First-principles data

* tetragonal Ru2SrSiP [I4mm]: DFT-LDA cell volume per atom 17.0 Å3/atom
* cubic ZnKSb [F-43m]: r²SCAN+D3(BJ) cell volume per atom 27.0 Å3/atom [lab value: ZnKSb (P63/mmc): volume = 31.24 Å³/atom (diffraction)]
* triclinic Li6Cl2I3Br [P1]: DFT (PBEsol) cell volume per atom 26.3 Å3/atom
* orthorhombic GeAsSe [Pnna], +2.25% strain applied along the [010] axis: r²SCAN+D3(BJ) cell volume per atom 25.9 Å3/atom [lab value: unstrained GeAsSe (Pnna): volume = 24.94 Å³/atom (diffraction)]
* monoclinic Ga3AlIn2As4Sb2 [Cm]: PBE0+SOC cell volume per atom 26.7 Å3/atom
* Ag4Au4SeS3 [Cm]: PET-OMat-S+D3(BJ) (machine-learned potential) cell volume per atom 22.2 Å3/atom
* cubic MgCa3N [Pm-3m]: HSE12+SOC cell volume per atom 25.1 Å3/atom
* tetragonal CuLaCa2 [P4mm]: mBEEF cell volume per atom 33.0 Å3/atom
* baddeleyite-type NbNO [P21/c], +1% equibiaxial strain in (010): AM05 cell volume per atom 10.7 Å3/atom [lab value: unstrained NbNO (P21/c): volume = 10.65 Å³/atom (diffraction)]
* SnGe4Pb [Imm2], at 3 GPa: SevenNet-l3i5 (machine-learned potential) cell volume per atom 27.2 Å3/atom
* rhombohedral BiInSe2 [R3m]: AM05+U cell volume per atom 28.8 Å3/atom
* rutile tin dioxide [P42/mnm], -1.2% strain applied along the [100] axis: optB88-vdW cell volume per atom 12.7 Å3/atom [lab value: unstrained SnO2 (P42/mnm): volume = 11.91 Å³/atom (diffraction)]
* MoB2 [I41/amd]: vdW-DF3-opt2 cell volume per atom 8.7 Å3/atom [lab value: MoB2 (P6/mmm): volume = 8.14 Å³/atom (diffraction)]
* trigonal Ti3HfGe2C6 [P3m1]: DFT (PBEsol) cell volume per atom 13.0 Å3/atom
* SiSe2 [Ibam], at 2 GPa: DFT-LDA (remark: doubtful: it relaxed to a cell whose proportions differ from the given one's by over 8%) cell volume per atom 23.8 Å3/atom [lab value: SiSe2 (Ibam) at ambient pressure: volume = 28.28 Å³/atom (diffraction)]
* orthorhombic CaMgO2 [Pmmn]: PET-OMAD-S (machine-learned potential) cell volume per atom 11.5 Å3/atom
* EuGe2-type barium disilicide: DFT-LDA cell volume per atom 24.0 Å3/atom [lab value: volume = 25.20 Å³/atom (diffraction)]
* trigonal TiW2SiC4 [P3m1], -1% equibiaxial strain in (0001): BEEF-vdW cell volume per atom 12.3 Å3/atom
* tetragonal Ni3RuSi2 [P4mm]: r2SCAN meta-GGA cell volume per atom 11.6 Å3/atom
* beta-CuRbC2: LDA+SOC cell volume per atom 22.9 Å3/atom [lab value: volume = 24.47 Å³/atom (diffraction)]
* monoclinic VCsTe2 [C2/c]: DFT (PBEsol) cell volume per atom 37.3 Å3/atom
* magnetite (iron(II,III) oxide) [Fd-3m], -3% strain applied along the [001] axis: r²SCAN+rVV10 cell volume per atom 10.6 Å3/atom [lab value: unstrained Fe3O4 (Fd-3m): volume = 10.57 Å³/atom (293 K, diffraction)]
* orthorhombic GaCuRhMg [Pmmm]: DFT (PBEsol) cell volume per atom 13.8 Å3/atom
* tetragonal ZrHf3Ge4Sb4 [I4mm], under an applied pressure of 2 GPa: r2SCAN meta-GGA cell volume per atom 20.5 Å3/atom